DFT results

Within PET-MAD-S 1.6 (machine-learned potential), γ-CuTi-type ZrAg (+2.4% uniaxial strain along [110]) is found to have a volume of 20.3 Å³ per atom. As measured, unstrained ZrAg (P4/nmm) has a volume of 19.85 Å³/atom (diffraction).

Within r²SCAN, L12 AuCu3 is found to have a volume of 13.1 Å³ per atom. In the lab, it shows a volume of 13.08 Å³/atom (diffraction).

Within GGA-PBEsol, trigonal HgS [#152] is found to have a volume of 20.6 Å³ per atom. Experimentally, it has a volume of 23.55 Å³/atom (diffraction).

monoclinic BaCd2As2 [#12] was studied in PET-OMAD-S (machine-learned potential), where its volume equals 26.8 Å³ per atom.

InAlPAs [Pmm2] (-0.5% biaxial strain in the (001) plane) was studied in r2SCAN+D4, where its volume equals 23.8 Å³ per atom.

Within GGA-PBEsol, tetragonal ScAlP2 [#115] is found to have a volume of 22.9 Å³ per atom.

Within WC, trigonal GaAlBAs3 [#156] (+2% biaxial strain in the (11-20) plane) is found to have a volume of 20.4 Å³ per atom.

C [Fd-3m] (-1% biaxial strain in the (001) plane) was studied in GGA-PBE, where its volume equals 5.6 Å³ per atom. Measurements on unstrained C (Fd-3m) find a volume of 5.67 Å³/atom (303 K, diffraction).

tetragonal ordered Hf0.5Zr0.5C [#129] was studied in GGA-PBE, where its volume equals 12.8 Å³ per atom.

Within MACE-MPA-0+D3(BJ) (machine-learned potential), trigonal Ga2AlN3 [#156] is found to have a volume of 11.1 Å³ per atom.

shandite-type Ni3Sn2S2 [#166] (+1.2% uniaxial strain along [0001]) was studied in GGA-PBEsol, where its volume equals 15.9 Å³ per atom. Experiment gives unstrained Ni3Sn2S2 (R-3m) a volume of 16.25 Å³/atom (diffraction).

tetragonal Sc2InN3 [#139] was studied in LDA, where its volume equals 11.4 Å³ per atom.